First-principles data

Ag2GeS3 [No. 36], with r2SCAN cell and atomic positions by G0W0@r2SCAN, plus r2SCAN's shift by spin-orbit coupling => calculated min. direct gap 1.95 eV; vs experiment: smallest direct gap = 2.13 eV (powder, UV-vis diffuse reflectance)
Al0.733Co0.267P [F-43m], random alloy by DFT (r2SCAN) => mixing energy 115.7 meV/atom, Ω (regular solution model) 1.184 eV per shared site, total spin moment per atom 0.13 Bohr magnetons per atom, departure of the cell volume from Vegard's law (positive if larger) 1.8 %
YBi2IrO8 [No. 65], 193Ir Mössbauer spectrum by DFT (r2SCAN) => isomer shift (IS) at the Ir site relative to Ir metal 0.05 mm/s, QS(Ir) 1.00 mm/s, electric field gradient V_zz at Ir 6.47 ×10²¹ V/m², EFG asymmetry (Ir) 0.13
Cu3TaS4 (110) (P-43m) deposited on BP (110) (F-43m) by r2SCAN+rVV10 => ideal work of separation 0.86 J m-2, interfacial dipole 1.21 eV
Ta2NiSe5 [No. 63], electrons by r2SCAN + SOC (remark: The undoped crystal's own electrons and holes change the coefficient by 10 μV/K or more up to 10²⁰ per cm³ at 300 K, up to 10²¹ at 600 K and up to 10²¹ at 900 K, and the second set's often at heavier doping and lower temperature too. Those values hang on the overlap, and on giving electrons and holes the same relaxation time. r2SCAN can close a real gap) => absolute Seebeck coefficient S(T = 300 K) at doping level N = 1e+18 cm⁻³ -2 μV/K, absolute Seebeck coefficient S(T = 300 K) at doping level N = 1e+19 cm⁻³ -4 μV/K
MnScIrO6 [No. 163] by r2SCAN+U => electric field gradient V_zz at Mn 0.33 ×10²¹ V/m², modulus of the manganese nuclear quadrupole coupling e²Qq/h 2.60 MHz, frequency of the uppermost Mn NQR line 0.781 MHz
Ca3Al2O6 [No. 139], Fe_Al by r2SCAN with HSE06 band edges => donor level (1+/0) above E_v 1.11 eV
IrP3O9 [Cc] by DFT (r2SCAN) => electric field gradient V_zz at Ir 2.31 ×10²¹ V/m², EFG asymmetry (Ir) 0.34, modulus of the iridium nuclear quadrupole coupling e²Qq/h 45.5 MHz, frequency of the uppermost Ir NQR line 23.2 MHz
CuMoBr6 [No. 148] by hybrid DFT (HSE06) => calculated energy gap 0.3 eV
ZnWN2 [No. 194], Mn_Zn, Δμ from equilibrium with the host's decomposition products by r2SCAN with HSE06 band edges (remark: Its formation energy is below zero at every Fermi level, so either the crystal takes up this defect in bulk, or a competing phase that would limit it isn't listed) => defect formation energy of the 0 charge state for E_F at the valence band edge -0.11 eV
Au3O2(CO3)2 [No. 14] by DFT (r2SCAN) => electric field gradient V_zz at C 2.86 ×10²¹ V/m²
HfCu2Au2 [R-3m] by DFT (r2SCAN) => electric field gradient V_zz at Au 4.56 ×10²¹ V/m², EFG asymmetry (Au) 0.00, modulus of the gold nuclear quadrupole coupling e²Qq/h 60.3 MHz, frequency of the uppermost Au NQR line 30.2 MHz